DFT results

[PET-OMAD-S+D3(BJ) (machine-learned potential)] In₂SeS (P6̄m2): B0 = 37 GPa
[PET-OMat-S (machine-learned potential)] Zr₃MoSi₄ (Pm): B0 = 152 GPa
[MACE-MPA-0 (machine-learned potential)] RbLiTa2O6 (R3m): B0 = 135 GPa
[PET-OMat-S+D3(BJ) (machine-learned potential)] CdS (Cmcm), on the lattice of MnS (remark: doubtful): B0 = 60 GPa [expt.: unstrained CdS (wurtzite, P63mc): bulk modulus = 62.7 GPa]
[PET-OMat-S (machine-learned potential)] MoCo₂ (Fd3̄m): B0 = 200 GPa
[PBEsol] rock-salt ZrN (Fm-3m): B0 = 270 GPa [expt.: bulk modulus = 249 GPa (cubic rocksalt)]
[PBE] TaTe₄ (P4/mcc): B0 = 33 GPa
[MACE-MPA-0 (machine-learned potential)] RuNiGeSi (Pm): B0 = 157 GPa
[PET-OMAD-S (machine-learned potential)] BaSrPt₂As₂ (P3̄m1): B0 = 72 GPa
[PBE] NbMoN₂ (P3̄m1): B0 = 327 GPa
[PET-OMAD-S (machine-learned potential)] In₃AlAs₃Sb (Pmm2): B0 = 53 GPa
[MACE-MPA-0 (machine-learned potential)] Ti2MoRu (P4/mmm): B0 = 170 GPa
[PET-MAD-S 1.6 (machine-learned potential)] Rb₄GaNbF₁₂ (P3̄m1): B0 = 20 GPa
[MACE-MPA-0 (machine-learned potential)] Ti₃Co₃Ge₂Si (P6̄): B0 = 181 GPa
[r2SCAN+rVV10] FeCo₃ (Pm3̄m): B0 = 208 GPa
[PET-OMat-S+D3(BJ) (machine-learned potential)] InGaAlN3 (Cm): B0 = 163 GPa
[revPBE] WC-type TaC: B0 = 290 GPa [expt.: TaC (Fm-3m): bulk modulus = 344 GPa (room-temperature experiment of Brown et al. 1966)]
[PBE] TiGeO₄ (Cmmm): B0 = 200 GPa
[EAM (force field)] CuAl₃ (Cmmm): B0 = 160 GPa
[PBEsol] BaLaAlO₄ (I4mm): B0 = 147 GPa
[PET-OMat-S (machine-learned potential)] B3 AlSb: B0 = 49 GPa [expt.: bulk modulus = 58 GPa (zincblende)]
[MACE-MPA-0 (machine-learned potential)] Mn3HgSeSTe2 (P3m1): B0 = 38 GPa
[SevenNet-l3i5 (machine-learned potential)] zinc-blende ScN (F4̄3m): B0 = 147 GPa [expt.: ScN (Fm-3m): bulk modulus = 221 GPa (powder, synchrotron XRD in a diamond anvil cell to 53.9 GPa)]
[r2SCAN] Pt (Fm-3m): B0 = 275 GPa [expt.: bulk modulus = 278 GPa (compressibility)]